As1 Ni6 Ta1 [No. 123] by MACE-MPA-0 (machine-learned potential) -> elastic constant C44 71.08 GPa, Poisson's ratio (Hill average) 0.338, longitudinal speed of sound in a polycrystal 5.131 km/s, transverse speed of sound in a polycrystal 2.541 km/s, elastic Debye temperature 369.7 K
As1 In4 P2 Sb1 [No. 156] by r2SCAN meta-GGA -> elastic constant C44 22.88 GPa, Poisson's ratio (Hill average) 0.297, Vickers hardness (empirical estimate) 4.057 GPa, longitudinal speed of sound in a polycrystal 4.229 km/s, transverse speed of sound in a polycrystal 2.274 km/s, elastic Debye temperature 247.0 K
NaLi2MoO4 [I-42m] by PET-OMat-S (machine-learned potential) (remark: doubtful: it relaxed to a cell whose proportions differ from the given one's by over 8%) -> elastic constant C44 31.31 GPa, Poisson's ratio (Hill average) 0.311, longitudinal speed of sound in a polycrystal 4.783 km/s, transverse speed of sound in a polycrystal 2.502 km/s, elastic Debye temperature 357.8 K
B1 Ga1 In2 N4 [No. 121] by PET-OMAD-S (machine-learned potential) -> elastic constant C44 118.3 GPa, Poisson's ratio (Hill average) 0.284, longitudinal speed of sound in a polycrystal 6.746 km/s, transverse speed of sound in a polycrystal 3.708 km/s, elastic Debye temperature 545.1 K
Ba1 Ir1 La2 [No. 166], cell parameters taken from BaLa$_2$Co by PET-OMat-S (machine-learned potential) -> elastic constant C44 4.91 GPa, Poisson's ratio (Hill average) 0.331, longitudinal speed of sound in a polycrystal 2.242 km/s, transverse speed of sound in a polycrystal 1.127 km/s, elastic Debye temperature 112.4 K
Li1 Mg1 Si2 Sr1 [No. 131] by PET-OMat-S (machine-learned potential) -> elastic constant C44 46.50 GPa, Poisson's ratio (Hill average) 0.180, longitudinal speed of sound in a polycrystal 5.944 km/s, transverse speed of sound in a polycrystal 3.713 km/s, elastic Debye temperature 436.5 K
Al1 Ni6 Zr1 [No. 123], cell parameters taken from ZrCoNi$_6$ by MACE-MPA-0 (machine-learned potential) -> elastic constant C44 116.4 GPa, Poisson's ratio (Hill average) 0.312, longitudinal speed of sound in a polycrystal 6.029 km/s, transverse speed of sound in a polycrystal 3.149 km/s, elastic Debye temperature 456.2 K
Ge1 S1 Se5 Sn2 [No. 156] by DFT-LDA -> elastic constant C44 10.39 GPa, Poisson's ratio (Hill average) 0.291
HfPd2Al [P63/mmc] by PET-OMAD-S (machine-learned potential) -> elastic constant C44 45.32 GPa, Poisson's ratio (Hill average) 0.336, longitudinal speed of sound in a polycrystal 4.646 km/s, transverse speed of sound in a polycrystal 2.308 km/s, elastic Debye temperature 302.7 K [measured: HfPd2Al (cubic Heusler, Fm-3m): Debye temperature = 177 K (calorimetric, heat capacity)]
Co6 Ni3 Ti2 W1 [No. 160] by SevenNet-l3i5 (machine-learned potential) -> elastic constant C44 51.45 GPa, Poisson's ratio (Hill average) 0.356, longitudinal speed of sound in a polycrystal 5.460 km/s, transverse speed of sound in a polycrystal 2.583 km/s, elastic Debye temperature 381.6 K
Fe3 Mn1 Ni12 [No. 123] by PET-OMat-S (machine-learned potential) -> elastic constant C44 133.9 GPa, Poisson's ratio (Hill average) 0.262, longitudinal speed of sound in a polycrystal 5.801 km/s, transverse speed of sound in a polycrystal 3.295 km/s, elastic Debye temperature 489.1 K
Ge2 Ni1 Pt1 Ti2 [No. 160] by MACE-MPA-0 (machine-learned potential) -> elastic constant C44 54.03 GPa, Poisson's ratio (Hill average) 0.332, longitudinal speed of sound in a polycrystal 5.224 km/s, transverse speed of sound in a polycrystal 2.621 km/s, elastic Debye temperature 342.4 K
potassium azide [No. 166] by MACE-MPA-0 (machine-learned potential) -> elastic constant C44 7.19 GPa, Poisson's ratio (Hill average) 0.392, longitudinal speed of sound in a polycrystal 4.553 km/s, transverse speed of sound in a polycrystal 1.916 km/s, elastic Debye temperature 235.5 K
Gd1 Rb1 Te2 [No. 166] by PET-OMat-S (machine-learned potential) -> elastic constant C44 15.97 GPa, Poisson's ratio (Hill average) 0.254, longitudinal speed of sound in a polycrystal 2.955 km/s, transverse speed of sound in a polycrystal 1.698 km/s, elastic Debye temperature 165.5 K
PbSn4S5 [R-3m] by PET-MAD-S 1.6 (machine-learned potential) -> elastic constant C44 41.91 GPa, Poisson's ratio (Hill average) 0.288, longitudinal speed of sound in a polycrystal 4.054 km/s, transverse speed of sound in a polycrystal 2.212 km/s, elastic Debye temperature 250.7 K
Co5 Ni3 Pt2 [No. 156] by PET-OMat-S (machine-learned potential) -> elastic constant C44 67.88 GPa, Poisson's ratio (Hill average) 0.307, longitudinal speed of sound in a polycrystal 5.220 km/s, transverse speed of sound in a polycrystal 2.752 km/s, elastic Debye temperature 399.2 K
ScCr2AlO6 [R3] by LDA+U -> elastic constant C44 133.8 GPa, largest spin moment on one atom 2.586 μB, Poisson's ratio (Hill average) 0.292, longitudinal speed of sound in a polycrystal 9.072 km/s, transverse speed of sound in a polycrystal 4.915 km/s, elastic Debye temperature 769.5 K
Cr3 Pt5 [No. 123] by PET-OMat-S (machine-learned potential) (remark: doubtful: it relaxed to a cell whose proportions differ from the given one's by over 8%) -> elastic constant C44 104.6 GPa, Poisson's ratio (Hill average) 0.293, longitudinal speed of sound in a polycrystal 4.600 km/s, transverse speed of sound in a polycrystal 2.490 km/s, elastic Debye temperature 342.9 K
Cd2 Se1 Sn2 Te3 [No. 166] by PET-OMAD-S (machine-learned potential) -> elastic constant C44 27.06 GPa, Poisson's ratio (Hill average) 0.333, longitudinal speed of sound in a polycrystal 3.302 km/s, transverse speed of sound in a polycrystal 1.653 km/s, elastic Debye temperature 182.7 K
Al1 Co2 [No. 194] by EAM (force field) -> elastic constant C44 23.30 GPa, Poisson's ratio (Hill average) 0.372, longitudinal speed of sound in a polycrystal 5.603 km/s, transverse speed of sound in a polycrystal 2.530 km/s, elastic Debye temperature 365.0 K
GaAl4N2As3 [I-4m2] by MACE-MPA-0 (machine-learned potential) (remark: doubtful: it relaxed to a cell whose proportions differ from the given one's by over 8%) -> elastic constant C44 50.80 GPa, Poisson's ratio (Hill average) 0.335, Vickers hardness (empirical estimate) 5.336 GPa, longitudinal speed of sound in a polycrystal 5.920 km/s, transverse speed of sound in a polycrystal 2.953 km/s, elastic Debye temperature 378.9 K
wurtzite indium antimonide by DFT (PBEsol) -> elastic constant C44 16.26 GPa, Poisson's ratio (Hill average) 0.298, Vickers hardness (empirical estimate) 2.996 GPa, longitudinal speed of sound in a polycrystal 3.489 km/s, transverse speed of sound in a polycrystal 1.871 km/s, elastic Debye temperature 190.8 K [measured: InSb (F-43m): longitudinal speed of sound = 3.59 km/s (293 K), transverse speed of sound = 1.91 km/s (293 K); InSb (sphalerite, F-43m): Poisson's ratio = 0.27; InSb (zincblende, F-43m): Knoop hardness = 223 kgf/mm² (300 K), Debye temperature = 200 K (from elastic constants)]
B2 Ge1 Mn1 O6 [No. 148], spin-polarized, FM by DFT (PBEsol) -> elastic constant C44 51.75 GPa, largest spin moment on one atom 4.361 μB, Poisson's ratio (Hill average) 0.293, longitudinal speed of sound in a polycrystal 7.751 km/s, transverse speed of sound in a polycrystal 4.190 km/s, elastic Debye temperature 666.1 K
Cr1 Cu2 Ni5 [No. 139] by MACE-MPA-0 (machine-learned potential) -> elastic constant C44 122.8 GPa, Poisson's ratio (Hill average) 0.284, longitudinal speed of sound in a polycrystal 5.874 km/s, transverse speed of sound in a polycrystal 3.228 km/s, elastic Debye temperature 477.4 K